Simulation summary

rutile-type palladium(II) fluoride
functional: DFT (r2SCAN)
remark: without scattering by spins
lattice thermal conductivity along a at 300 K by the Boltzmann equation in r2SCAN: 9.11 W/(m K)
lattice thermal conductivity along b at 300 K by the Boltzmann equation in r2SCAN: 9.11 W/(m K)
lattice thermal conductivity along c at 300 K by the Boltzmann equation in r2SCAN: 14.33 W/(m K)
mean lattice thermal conductivity with one isotope of each element at 300 K by the Boltzmann equation in r2SCAN: 10.97 W/(m K)
lattice thermal conductivity in its best direction at 300 K by the Boltzmann equation in r2SCAN: 14.33 W/(m K)

CdI2-type germanium disulfide
functional: r²SCAN+rVV10
lattice thermal conductivity along a at 300 K by the Boltzmann equation in r2SCAN: 12.12 W/(m K)
lattice thermal conductivity along b at 300 K by the Boltzmann equation in r2SCAN: 12.12 W/(m K)
lattice thermal conductivity along c at 300 K by the Boltzmann equation in r2SCAN: 2.10 W/(m K)
free path beyond which half of the heat is carried at 300 K by the Boltzmann equation in r2SCAN: 31.2 nm
mean lattice thermal conductivity with one isotope of each element at 300 K by the Boltzmann equation in r2SCAN: 8.90 W/(m K)
share of the heat-carrying phonons' scattering that is by four-phonon collisions at 300 K by the Boltzmann equation in r2SCAN: 3.7 %

CaFe2O4-type strontium yttrium oxide
functional: DFT (r2SCAN)
lattice thermal conductivity along a at 300 K by the Boltzmann equation in r2SCAN: 3.14 W/(m K)
lattice thermal conductivity along b at 300 K by the Boltzmann equation in r2SCAN: 7.17 W/(m K)
lattice thermal conductivity along c at 300 K by the Boltzmann equation in r2SCAN: 2.93 W/(m K)
free path beyond which half of the heat is carried at 300 K by the Boltzmann equation in r2SCAN: 20.0 nm
mean lattice thermal conductivity with one isotope of each element at 300 K by the Boltzmann equation in r2SCAN: 4.42 W/(m K)
share of the heat-carrying phonons' scattering that is by four-phonon collisions at 300 K by the Boltzmann equation in r2SCAN: 10.8 %
lab value: thermal conductivity = 7.6 W/(m K) (polycrystal, 99% dense, 300 K, laser flash with DSC heat capacity)

SrMg5O6 [C2/m]
functional: DFT (r2SCAN)
lattice thermal conductivity along a at 300 K by the Boltzmann equation in r2SCAN: 3.67 W/(m K)
lattice thermal conductivity along b at 300 K by the Boltzmann equation in r2SCAN: 2.76 W/(m K)
lattice thermal conductivity along c at 300 K by the Boltzmann equation in r2SCAN: 4.28 W/(m K)
free path beyond which half of the heat is carried at 300 K by the Boltzmann equation in r2SCAN: 13.8 nm
mean lattice thermal conductivity with one isotope of each element at 300 K by the Boltzmann equation in r2SCAN: 3.63 W/(m K)
share of the heat-carrying phonons' scattering that is by four-phonon collisions at 300 K by the Boltzmann equation in r2SCAN: 13.2 %

Rb2Sb4O11 [C2/m]
functional: DFT (r2SCAN)
lattice thermal conductivity along a at 300 K by the Boltzmann equation in r2SCAN: 1.73 W/(m K)
lattice thermal conductivity along b at 300 K by the Boltzmann equation in r2SCAN: 2.05 W/(m K)
lattice thermal conductivity along c at 300 K by the Boltzmann equation in r2SCAN: 2.23 W/(m K)
free path beyond which half of the heat is carried at 300 K by the Boltzmann equation in r2SCAN: 7.3 nm
mean lattice thermal conductivity with one isotope of each element at 300 K by the Boltzmann equation in r2SCAN: 2.03 W/(m K)
share of the heat-carrying phonons' scattering that is by four-phonon collisions at 300 K by the Boltzmann equation in r2SCAN: 13.0 %

ordered Mg0.4Cd0.2Zn0.4Te [I-4m2]
functional: r²SCAN+rVV10
lattice thermal conductivity along a at 300 K by the Boltzmann equation in r2SCAN: 6.46 W/(m K)
lattice thermal conductivity along b at 300 K by the Boltzmann equation in r2SCAN: 6.46 W/(m K)
lattice thermal conductivity along c at 300 K by the Boltzmann equation in r2SCAN: 3.79 W/(m K)
free path beyond which half of the heat is carried at 300 K by the Boltzmann equation in r2SCAN: 84.8 nm
mean lattice thermal conductivity with one isotope of each element at 300 K by the Boltzmann equation in r2SCAN: 5.71 W/(m K)
share of the heat-carrying phonons' scattering that is by four-phonon collisions at 300 K by the Boltzmann equation in r2SCAN: 23.1 %

CdAsP [I212121]
functional: r²SCAN+rVV10
lattice thermal conductivity along a at 300 K by the Boltzmann equation in r2SCAN: 6.13 W/(m K)
lattice thermal conductivity along b at 300 K by the Boltzmann equation in r2SCAN: 3.47 W/(m K)
lattice thermal conductivity along c at 300 K by the Boltzmann equation in r2SCAN: 4.19 W/(m K)
free path beyond which half of the heat is carried at 300 K by the Boltzmann equation in r2SCAN: 82.8 nm
mean lattice thermal conductivity with one isotope of each element at 300 K by the Boltzmann equation in r2SCAN: 4.64 W/(m K)
share of the heat-carrying phonons' scattering that is by four-phonon collisions at 300 K by the Boltzmann equation in r2SCAN: 9.0 %

LaPN2 [C2/c]
functional: DFT (r2SCAN)
lattice thermal conductivity along a at 300 K by the Boltzmann equation in r2SCAN: 5.23 W/(m K)
lattice thermal conductivity along b at 300 K by the Boltzmann equation in r2SCAN: 4.20 W/(m K)
lattice thermal conductivity along c at 300 K by the Boltzmann equation in r2SCAN: 5.94 W/(m K)
free path beyond which half of the heat is carried at 300 K by the Boltzmann equation in r2SCAN: 26.5 nm
mean lattice thermal conductivity with one isotope of each element at 300 K by the Boltzmann equation in r2SCAN: 4.85 W/(m K)
share of the heat-carrying phonons' scattering that is by four-phonon collisions at 300 K by the Boltzmann equation in r2SCAN: 21.5 %

Cu2MgIn2S5 [Cm]
functional: DFT (r2SCAN)
lattice thermal conductivity along a at 300 K by the Boltzmann equation in r2SCAN: 5.17 W/(m K)
lattice thermal conductivity along b at 300 K by the Boltzmann equation in r2SCAN: 6.35 W/(m K)
lattice thermal conductivity along c at 300 K by the Boltzmann equation in r2SCAN: 5.26 W/(m K)
free path beyond which half of the heat is carried at 300 K by the Boltzmann equation in r2SCAN: 147.3 nm
mean lattice thermal conductivity with one isotope of each element at 300 K by the Boltzmann equation in r2SCAN: 5.62 W/(m K)
share of the heat-carrying phonons' scattering that is by four-phonon collisions at 300 K by the Boltzmann equation in r2SCAN: 16.5 %

Bi4In2Se9 [P-3c1]
functional: r²SCAN+rVV10
lattice thermal conductivity along a at 300 K by the Boltzmann equation in r2SCAN: 0.72 W/(m K)
lattice thermal conductivity along b at 300 K by the Boltzmann equation in r2SCAN: 0.72 W/(m K)
lattice thermal conductivity along c at 300 K by the Boltzmann equation in r2SCAN: 0.88 W/(m K)
free path beyond which half of the heat is carried at 300 K by the Boltzmann equation in r2SCAN: 16.9 nm
mean lattice thermal conductivity with one isotope of each element at 300 K by the Boltzmann equation in r2SCAN: 0.78 W/(m K)
share of the heat-carrying phonons' scattering that is by four-phonon collisions at 300 K by the Boltzmann equation in r2SCAN: 10.4 %

Cu2HgSnSe3S [Cm]
functional: r²SCAN+rVV10
remark: without scattering by electrons
lattice thermal conductivity along a at 300 K by the Boltzmann equation in r2SCAN: 1.65 W/(m K)
lattice thermal conductivity along b at 300 K by the Boltzmann equation in r2SCAN: 1.58 W/(m K)
lattice thermal conductivity along c at 300 K by the Boltzmann equation in r2SCAN: 1.38 W/(m K)
mean lattice thermal conductivity with one isotope of each element at 300 K by the Boltzmann equation in r2SCAN: 1.50 W/(m K)
lattice thermal conductivity in its best direction at 300 K by the Boltzmann equation in r2SCAN: 1.65 W/(m K)

ilmenite-type zinc metatitanate
functional: DFT (r2SCAN)
lattice thermal conductivity along a at 300 K by the Boltzmann equation in r2SCAN: 6.45 W/(m K)
lattice thermal conductivity along b at 300 K by the Boltzmann equation in r2SCAN: 6.45 W/(m K)
lattice thermal conductivity along c at 300 K by the Boltzmann equation in r2SCAN: 5.23 W/(m K)
free path beyond which half of the heat is carried at 300 K by the Boltzmann equation in r2SCAN: 32.6 nm
mean lattice thermal conductivity with one isotope of each element at 300 K by the Boltzmann equation in r2SCAN: 6.09 W/(m K)
share of the heat-carrying phonons' scattering that is by four-phonon collisions at 300 K by the Boltzmann equation in r2SCAN: 13.6 %

ZnIn3AsSe4 [P1]
functional: r²SCAN+rVV10
lattice thermal conductivity along a at 300 K by the Boltzmann equation in r2SCAN: 4.38 W/(m K)
lattice thermal conductivity along b at 300 K by the Boltzmann equation in r2SCAN: 5.00 W/(m K)
lattice thermal conductivity along c at 300 K by the Boltzmann equation in r2SCAN: 5.08 W/(m K)
free path beyond which half of the heat is carried at 300 K by the Boltzmann equation in r2SCAN: 103.0 nm
mean lattice thermal conductivity with one isotope of each element at 300 K by the Boltzmann equation in r2SCAN: 4.94 W/(m K)
share of the heat-carrying phonons' scattering that is by four-phonon collisions at 300 K by the Boltzmann equation in r2SCAN: 9.3 %

Cu2CdSnSe3S [Cm]
functional: r²SCAN+rVV10
remark: without scattering by electrons
lattice thermal conductivity along a at 300 K by the Boltzmann equation in r2SCAN: 5.16 W/(m K)
lattice thermal conductivity along b at 300 K by the Boltzmann equation in r2SCAN: 4.78 W/(m K)
lattice thermal conductivity along c at 300 K by the Boltzmann equation in r2SCAN: 4.62 W/(m K)
mean lattice thermal conductivity with one isotope of each element at 300 K by the Boltzmann equation in r2SCAN: 4.77 W/(m K)
lattice thermal conductivity in its best direction at 300 K by the Boltzmann equation in r2SCAN: 5.16 W/(m K)

RbGeIO6 [P312]
functional: DFT (r2SCAN)
lattice thermal conductivity along a at 300 K by the Boltzmann equation in r2SCAN: 8.51 W/(m K)
lattice thermal conductivity along b at 300 K by the Boltzmann equation in r2SCAN: 8.51 W/(m K)
lattice thermal conductivity along c at 300 K by the Boltzmann equation in r2SCAN: 1.39 W/(m K)
free path beyond which half of the heat is carried at 300 K by the Boltzmann equation in r2SCAN: 18.5 nm
mean lattice thermal conductivity with one isotope of each element at 300 K by the Boltzmann equation in r2SCAN: 6.23 W/(m K)
share of the heat-carrying phonons' scattering that is by four-phonon collisions at 300 K by the Boltzmann equation in r2SCAN: 11.1 %

Ca2HfO4 [Pbam]
functional: DFT (r2SCAN)
lattice thermal conductivity along a at 300 K by the Boltzmann equation in r2SCAN: 6.66 W/(m K)
lattice thermal conductivity along b at 300 K by the Boltzmann equation in r2SCAN: 6.10 W/(m K)
lattice thermal conductivity along c at 300 K by the Boltzmann equation in r2SCAN: 14.84 W/(m K)
free path beyond which half of the heat is carried at 300 K by the Boltzmann equation in r2SCAN: 25.8 nm
mean lattice thermal conductivity with one isotope of each element at 300 K by the Boltzmann equation in r2SCAN: 9.28 W/(m K)
share of the heat-carrying phonons' scattering that is by four-phonon collisions at 300 K by the Boltzmann equation in r2SCAN: 5.5 %

NaCd2InTe4 [I-42m]
functional: DFT (r2SCAN)
lattice thermal conductivity along a at 300 K by the Boltzmann equation in r2SCAN: 1.47 W/(m K)
lattice thermal conductivity along b at 300 K by the Boltzmann equation in r2SCAN: 1.47 W/(m K)
lattice thermal conductivity along c at 300 K by the Boltzmann equation in r2SCAN: 1.38 W/(m K)
free path beyond which half of the heat is carried at 300 K by the Boltzmann equation in r2SCAN: 37.6 nm
mean lattice thermal conductivity with one isotope of each element at 300 K by the Boltzmann equation in r2SCAN: 1.45 W/(m K)
share of the heat-carrying phonons' scattering that is by four-phonon collisions at 300 K by the Boltzmann equation in r2SCAN: 25.3 %

Ba6SnNb4O18 [R-3m]
functional: DFT (r2SCAN)
lattice thermal conductivity along a at 300 K by the Boltzmann equation in r2SCAN: 3.35 W/(m K)
lattice thermal conductivity along b at 300 K by the Boltzmann equation in r2SCAN: 3.35 W/(m K)
lattice thermal conductivity along c at 300 K by the Boltzmann equation in r2SCAN: 2.15 W/(m K)
free path beyond which half of the heat is carried at 300 K by the Boltzmann equation in r2SCAN: 25.1 nm
mean lattice thermal conductivity with one isotope of each element at 300 K by the Boltzmann equation in r2SCAN: 2.96 W/(m K)
share of the heat-carrying phonons' scattering that is by four-phonon collisions at 300 K by the Boltzmann equation in r2SCAN: 11.0 %

NdHfSbO6 [P312]
functional: DFT (r2SCAN)
lattice thermal conductivity along a at 300 K by the Boltzmann equation in r2SCAN: 7.65 W/(m K)
lattice thermal conductivity along b at 300 K by the Boltzmann equation in r2SCAN: 7.65 W/(m K)
lattice thermal conductivity along c at 300 K by the Boltzmann equation in r2SCAN: 5.50 W/(m K)
free path beyond which half of the heat is carried at 300 K by the Boltzmann equation in r2SCAN: 38.8 nm
mean lattice thermal conductivity with one isotope of each element at 300 K by the Boltzmann equation in r2SCAN: 6.99 W/(m K)
share of the heat-carrying phonons' scattering that is by four-phonon collisions at 300 K by the Boltzmann equation in r2SCAN: 4.0 %

Na2ZnSnO4 [P2/m]
functional: DFT (r2SCAN)
lattice thermal conductivity along a at 300 K by the Boltzmann equation in r2SCAN: 5.41 W/(m K)
lattice thermal conductivity along b at 300 K by the Boltzmann equation in r2SCAN: 7.69 W/(m K)
lattice thermal conductivity along c at 300 K by the Boltzmann equation in r2SCAN: 4.12 W/(m K)
free path beyond which half of the heat is carried at 300 K by the Boltzmann equation in r2SCAN: 17.0 nm
mean lattice thermal conductivity with one isotope of each element at 300 K by the Boltzmann equation in r2SCAN: 5.73 W/(m K)
share of the heat-carrying phonons' scattering that is by four-phonon collisions at 300 K by the Boltzmann equation in r2SCAN: 10.1 %

KAlTe2 [I4/mcm]
functional: DFT (r2SCAN)
lattice thermal conductivity along a at 300 K by the Boltzmann equation in r2SCAN: 0.84 W/(m K)
lattice thermal conductivity along b at 300 K by the Boltzmann equation in r2SCAN: 0.84 W/(m K)
lattice thermal conductivity along c at 300 K by the Boltzmann equation in r2SCAN: 3.85 W/(m K)
free path beyond which half of the heat is carried at 300 K by the Boltzmann equation in r2SCAN: 11.0 nm
mean lattice thermal conductivity with one isotope of each element at 300 K by the Boltzmann equation in r2SCAN: 1.86 W/(m K)
share of the heat-carrying phonons' scattering that is by four-phonon collisions at 300 K by the Boltzmann equation in r2SCAN: 23.1 %

Ga2SnTe [I-42d]
functional: DFT (r2SCAN)
lattice thermal conductivity along a at 300 K by the Boltzmann equation in r2SCAN: 9.23 W/(m K)
lattice thermal conductivity along b at 300 K by the Boltzmann equation in r2SCAN: 9.23 W/(m K)
lattice thermal conductivity along c at 300 K by the Boltzmann equation in r2SCAN: 8.24 W/(m K)
free path beyond which half of the heat is carried at 300 K by the Boltzmann equation in r2SCAN: 154.1 nm
mean lattice thermal conductivity with one isotope of each element at 300 K by the Boltzmann equation in r2SCAN: 9.06 W/(m K)
share of the heat-carrying phonons' scattering that is by four-phonon collisions at 300 K by the Boltzmann equation in r2SCAN: 13.0 %

cubic barium stannate [Pm-3m]
functional: DFT (r2SCAN)
lattice thermal conductivity along a at 300 K by the Boltzmann equation in r2SCAN: 8.42 W/(m K)
lattice thermal conductivity along b at 300 K by the Boltzmann equation in r2SCAN: 8.42 W/(m K)
lattice thermal conductivity along c at 300 K by the Boltzmann equation in r2SCAN: 8.42 W/(m K)
free path beyond which half of the heat is carried at 300 K by the Boltzmann equation in r2SCAN: 15.6 nm
mean lattice thermal conductivity with one isotope of each element at 300 K by the Boltzmann equation in r2SCAN: 8.51 W/(m K)
share of the heat-carrying phonons' scattering that is by four-phonon collisions at 300 K by the Boltzmann equation in r2SCAN: 12.0 %
lab value: thermal conductivity = 9.7 W/(m K) (cubic, ceramic, 298 K, about 95% dense, laser flash), thermal conductivity = 9.7 W/(m K) (cubic, ceramic, 298 K)

Cu2In2Te3S [C2]
functional: r²SCAN+rVV10
lattice thermal conductivity along a at 300 K by the Boltzmann equation in r2SCAN: 5.81 W/(m K)
lattice thermal conductivity along b at 300 K by the Boltzmann equation in r2SCAN: 5.40 W/(m K)
lattice thermal conductivity along c at 300 K by the Boltzmann equation in r2SCAN: 5.65 W/(m K)
free path beyond which half of the heat is carried at 300 K by the Boltzmann equation in r2SCAN: 121.5 nm
mean lattice thermal conductivity with one isotope of each element at 300 K by the Boltzmann equation in r2SCAN: 5.67 W/(m K)
share of the heat-carrying phonons' scattering that is by four-phonon collisions in r2SCAN with dispersion forces at 300 K: 15.5 %